First-principles data

TiPt2Se3Te3 in P31m (-1.2% biaxial strain parallel to (0001)) was studied in r2SCAN-L, where its calculated VBM–CBM gap equals 0.39 eV. Within r2SCAN0, ordered In0.8Ga0.2P in I-4 (with the lattice vectors of In4GaAs5) is found to have a calculated VBM–CBM gap of 1.75 eV. Measurements on unstrained In0.8Ga0.2P (alloy, F-43m) find a band gap of 1.54 eV (single crystal, 300 K, direct, absorption). LaLuO3 in P3m1 (-1.6% biaxial strain in the (11-20) plane) was studied in HSE06@PBE, where its calculated VBM–CBM gap equals 5.92 eV. Experimentally, LaLuO3 (Pnma) has an optical gap of 5.6 eV (at an unstated temperature, on a single crystal). ordered TlBr0.8I0.2 in C2/m (under biaxial strain of +3% in the (001) plane, other dimensions fixed) was studied in hybrid DFT (HSE06), where its calculated VBM–CBM gap equals 2.99 eV. Within TASK, Hf4MgC2As in P-6m2 (+1.6% [0001] uniaxial strain, lateral dimensions fixed) is found to have a calculated VBM–CBM gap of 0.00 eV. Sn2MnSe3S3 in Cm (+1.5% biaxial strain parallel to (001)) was studied in hybrid DFT (HSE06), where its calculated VBM–CBM gap equals 0.30 eV. WTa2S4Se2 in P-6m2 was studied in HSEsol, where its calculated VBM–CBM gap equals 0.00 eV. ordered Mg0.2Zn0.8S0.8Te0.2 in I-4m2 was studied in hybrid DFT (HSE06), where its calculated VBM–CBM gap equals 2.19 eV. KPbTa2O6 in Fm-3m (uniaxial [110] strain of -1%) was studied in WC, where its calculated VBM–CBM gap equals 0.00 eV. Within HSE03, Sr2Ni6Sn in C2/m (uniaxial [100] strain of +1%) is found to have a calculated VBM–CBM gap of 0.00 eV. Within hybrid DFT (HSE06), Ti4TaC5 in I4/m (P = 5 GPa) is found to have a calculated VBM–CBM gap of 0.00 eV. Within DD-RSH-CAM, CS2 in P42/mnm (under biaxial strain of +2.25% in the (001) plane, other dimensions fixed) is found to have a calculated VBM–CBM gap of 6.10 eV. Ba2HfSTe2Se in Immm (+0.8% biaxial strain parallel to (010)) was studied in hybrid DFT (HSE06), where its calculated VBM–CBM gap equals 0.86 eV. Within hybrid DFT (HSE06), RbVBr6 in F-43m is found to have a calculated VBM–CBM gap of 1.35 eV. Within SOGGA11-X, BaHfPb2O6 in P4mm is found to have a calculated VBM–CBM gap of 3.48 eV. Within hybrid DFT (HSE06), Ba4AgAuO6 in Cmcm (P = 15 GPa) is found to have a calculated VBM–CBM gap of 2.77 eV. Hf4CuAl in P4/mmm (with the lattice vectors of Ti4CuAl) was studied in revTPSS, where its calculated VBM–CBM gap equals 0.00 eV. Ca6Al2O in Fm-3m was studied in HISS, where its calculated VBM–CBM gap equals 0.00 eV. A sheet of Sb2SeS2 was studied in DFT (PBEsol), where its calculated VBM–CBM gap equals 0.83 eV. Within r2SCAN+D3(BJ)-ATM, beta-Lu2Si2O7 (P = 4.5 GPa) is found to have a calculated VBM–CBM gap of 5.39 eV. Experimentally, Lu2Si2O7 (C2/m) at ambient pressure has an optical gap of 7.15 eV (10 K, exciton peak in synchrotron VUV luminescence excitation). Cr2Co in Fd-3m (with the lattice vectors of Cr2Ru) was studied in OFR2, where its calculated VBM–CBM gap equals 0.00 eV. YPt2B2C in I4/mmm (+2% uniaxial strain along [001], other dimensions held) was studied in hybrid DFT (HSE06), where its calculated VBM–CBM gap equals 0.00 eV. As measured, unstrained YPt2B2C (LuNi2B2C type, I4/mmm) has a band gap of 0 eV (a metal, no gap). Y5S6 in C2/m (strained +2.25% in shear between [010] and [001]) was studied in MS-PBEl, where its calculated VBM–CBM gap equals 0.00 eV. Nb3RhCo4Ir4 in P2/m was studied in PBEsol+DMFT, where its calculated VBM–CBM gap equals 0.00 eV.